GGA-PBEsol predicts that CaMnCl₄ (P2/m) (remark: doubtful: it includes the strain energy of another functional's geometry) has a ΔE_f of -1.72 eV atom⁻¹. r²SCAN gives PdAuIn₃ (P2/m) a ΔE_f of -0.37 eV atom⁻¹. r²SCAN predicts that ordered CuGa₀.₂Al₀.₈ (P4/mmm) has a ΔE_f of -0.13 eV atom⁻¹. r²SCAN gives Ba2SrRuO6 (I4/m) a ΔE_f of -2.39 eV atom⁻¹. r²SCAN gives Pb3HgS4 (P1) a ΔE_f of -0.53 eV atom⁻¹. MACE-MPA-0 (machine-learned potential) predicts that In₃TiSn₂O₆ (C2/m) has a ΔE_f of -1.45 eV atom⁻¹. r²SCAN predicts that Ag12In3Bi (Im-3m) has a ΔE_f of 0.00 eV atom⁻¹. rev-vdW-DF2 gives Hf₂TeSeH₂Br₂ (Pm) a ΔE_f of -1.12 eV atom⁻¹. MS1 gives Nb3Ru4Ni (I4/mmm) (remark: doubtful: it includes the strain energy of another functional's geometry) a ΔE_f of -0.22 eV atom⁻¹. SevenNet-l3i5 (machine-learned potential) predicts that Cs₃KRb₂Te₆ (Imm2) (remark: doubtful: it relaxed to a cell whose proportions differ from the given one's by over 8%) has a ΔE_f of -0.88 eV atom⁻¹. DFT-LDA predicts that Ga₂GeS₅ (Cmcm) (remark: doubtful: it includes the strain energy of another functional's geometry) has a ΔE_f of -0.39 eV atom⁻¹. PET-OMat-S (machine-learned potential) predicts that ordered Ti₃Mo₀.₅W₀.₅Fe₂ (I4/mmm) has a ΔE_f of -0.26 eV atom⁻¹. r²SCAN predicts that V₁₂SnAs₃ (Fm-3) has a ΔE_f of -0.41 eV atom⁻¹. GGA-PBEsol gives PbZrSe3 (Amm2) a ΔE_f of -0.82 eV atom⁻¹. SCAN gives BaHfV₂O₈ (P-3m1) a ΔE_f of -3.18 eV atom⁻¹. GGA-PBEsol gives ZrCuSi (P6₃/mmc) a ΔE_f of -0.70 eV atom⁻¹. r²SCAN-L gives HfZrSnTe6 (P3m1) (remark: doubtful: it includes the strain energy of another functional's geometry) a ΔE_f of -0.70 eV atom⁻¹. TM predicts that PtPd₅As (P4/mmm) has a ΔE_f of -0.20 eV atom⁻¹. Measurements on PuSb (Fm-3m) find a formation enthalpy of -150 kJ/mol (298 K). r²SCAN predicts that PuSb (Fm-3m) has a ΔE_f of -1.04 eV atom⁻¹. In experiments on Pt2Si (I4/mmm), the formation enthalpy is -190 kJ/mol (298.15 K, calorimetry). AM05 predicts that Pt2Si (I4/mmm) (remark: doubtful: it includes the strain energy of another functional's geometry) has a ΔE_f of -0.76 eV atom⁻¹. r²SCAN gives MgSnZnSe₃ (P3m1) a ΔE_f of -0.76 eV atom⁻¹. GGA-PBEsol predicts that Ir₃CuAl₄ (I4/mmm) (I4/mmm order with 50% unlike pairs) has a ΔE_f of -0.76 eV atom⁻¹. r²SCAN+D3(BJ) predicts that InSbSeTe₂ (R-3m) (R-3m order with 33% unlike pairs) has a ΔE_f of -0.33 eV atom⁻¹. GGA-PBEsol predicts that SrPb3Po4 (Pm-3m) has a ΔE_f of -0.52 eV atom⁻¹.